Calculated properties

Within r2SCAN+U, monoclinic Mg₂Cd₅FeSn₄O₁₆ (space group P2) is found to have an atomic volume of 13.1 Å3/atom. GaB (space group P-1) was studied in r2SCAN meta-GGA, where its atomic volume equals 13.4 Å3/atom. Within r2SCAN meta-GGA, hexagonal BaSc₂Sn₃ (space group P6/mmm) is found to have an atomic volume of 28.7 Å3/atom. Within r2SCAN meta-GGA, orthorhombic Rb₂NiAs₂ (space group Cmcm) is found to have an atomic volume of 29.1 Å3/atom. Within r2SCAN meta-GGA, monoclinic GdAlO₂ (space group P2₁/c) is found to have an atomic volume of 12.7 Å3/atom. Within r2SCAN meta-GGA, La2TiAu4O2 (space group I4/mmm) is found to have an atomic volume of 18.5 Å3/atom. orthorhombic La₂CuO₄ (space group Cmce) was studied in r2SCAN+U, where its atomic volume equals 13.7 Å3/atom. As measured, La2CuO4 (Cmce) has a volume of 13.58 Å³/atom (diffraction). orthorhombic LiCa₄Ni₃N₄ (space group Pccm) was studied in GGA-PBEsol, where its atomic volume equals 14.5 Å3/atom. Within r2SCAN meta-GGA, orthorhombic MgCoNi (space group Imma) is found to have an atomic volume of 13.2 Å3/atom. Within r2SCAN+U, calcite-type VBO₃ is found to have an atomic volume of 9.0 Å3/atom. Measurements on VBO3 (R-3c) find a volume of 8.64 Å³/atom (diffraction). monoclinic Mg₂NbN₃ (space group P2₁/c) was studied in r2SCAN meta-GGA, where its atomic volume equals 10.5 Å3/atom. FeCoB (space group Fmmm) was studied in r2SCAN meta-GGA, where its atomic volume equals 8.8 Å3/atom. tetragonal Ta₄V₁₃Cr₃B₁₆ (space group I4/m) was studied in r2SCAN meta-GGA, where its atomic volume equals 10.0 Å3/atom. cubic Ti₇Si₃ (space group Im-3m) was studied in r2SCAN meta-GGA, where its atomic volume equals 16.7 Å3/atom. Within r2SCAN meta-GGA, Sn3Si (space group I-42d) is found to have an atomic volume of 30.9 Å3/atom. Within r2SCAN meta-GGA, orthorhombic Hf₂V₅Ni₃ (space group Pmma) is found to have an atomic volume of 14.1 Å3/atom.